Computed values

formula  space group  case  method  E$_f$ [eV per atom]  observed
TiMoSi$_4$  F222, #22  -  r2SCAN meta-GGA  -0.47  -
Bi2CdSe4  R-3m  -  r2SCAN+D4  -0.52  -
LaCuO$_3$  C2/c, #15  -  r2SCAN+U  -2.25  -
ScPt2B  P6222  -  r2SCAN meta-GGA  -1.01  -
Ge7Si  P-43m  -  r2SCAN meta-GGA  0.00  -
Ga$_3$Si$_2$As$_3$  R3m, #160  -  r2SCAN meta-GGA  -0.26  -
ordered Tl$_2$SiTe$_{2.5}$Se$_{0.5}$  P2$_1$, #4  -  r2SCAN+rVV10  -0.30  -
Y$_2$Ru  Fm$\bar{3}$m, #225  non-spin-polarized  r2SCAN meta-GGA  -0.23  -
CsK$_2$TaTe$_4$  Pnma, #62  -  r2SCAN+rVV10  -0.98  -
La$_2$YTa$_2$NbO$_{12}$  C2/c, #15  -  HSEsol  -3.40  -
AuO  P4$_2$/mmc, #131  -  r2SCAN meta-GGA  0.05  -
silica  C2, #5  -  r2SCAN meta-GGA  -3.01  SiO2 (phase not stated): formation enthalpy = -908.3 kJ/mol (298 K)
LiCu$_2$Mn$_5$Te$_8$  P$\bar{4}$m2, #115  -  r2SCAN meta-GGA  -0.44  -
TiRuRhAl  F$\bar{4}$3m, #216  -  r2SCAN meta-GGA  -1.05  -
CuNi6O12  I41/amd  -  r2SCAN meta-GGA  -0.92  -
Li$_2$Pd$_4$As  P4/mmm, #123  -  r2SCAN meta-GGA  -0.41  -
BaGaGeSi$_4$  Pnma, #62  -  r2SCAN meta-GGA  -0.21  -
Zn$_5$Ga$_{12}$O$_2$N$_{14}$  Pnnm, #58  -  r2SCAN meta-GGA  -0.65  -
K$_2$NaInBi$_2$  Ibam, #72  -  r2SCAN+rVV10  -0.52  -
CaAl$_3$  Pm$\bar{3}$m, #221  -  r2SCAN meta-GGA  -0.14  -
monocalcium aluminate  Fd$\bar{3}$m, #227  -  r2SCAN meta-GGA  -3.18  CaAl2O4 (monoclinic, P21/c): formation enthalpy = -2323 kJ/mol
LiZn2Sb  Fm-3m  -  r2SCAN meta-GGA  0.01  -
Mg4CuAg3Sb4  I-4c2  -  r2SCAN+rVV10  -0.23  -
gallium nitride  Pm$\bar{3}$n, #223  -  r2SCAN meta-GGA  -0.48  GaN (P63mc): formation enthalpy = -130 kJ/mol (a quantity whose measured values have been debated)
AgMgBeAlTe$_4$  Pc, #7  -  HSE06 hybrid DFT  -0.62  -
Ni$_2$GaO$_4$  Pmma, #51  -  r2SCAN meta-GGA  -1.47  -
Cs3As4OCl6F7  P1  -  HSE06 hybrid DFT  -1.84  -
NaFeNb$_2$O$_6$  P4$_2$/nmc, #137  -  r2SCAN meta-GGA  -2.44  -
ZrSnO4  Pca21  -  r2SCAN meta-GGA  -2.77  -
Mn3Al  Pm-3m  -  r2SCAN meta-GGA  -0.14  -
barium hexafluorotitanate  R$\bar{3}$m, #166  -  r2SCAN+rVV10  -4.01  -
Mg$_2$Al$_3$Si$_5$  Pm, #6  -  r2SCAN meta-GGA  0.07  -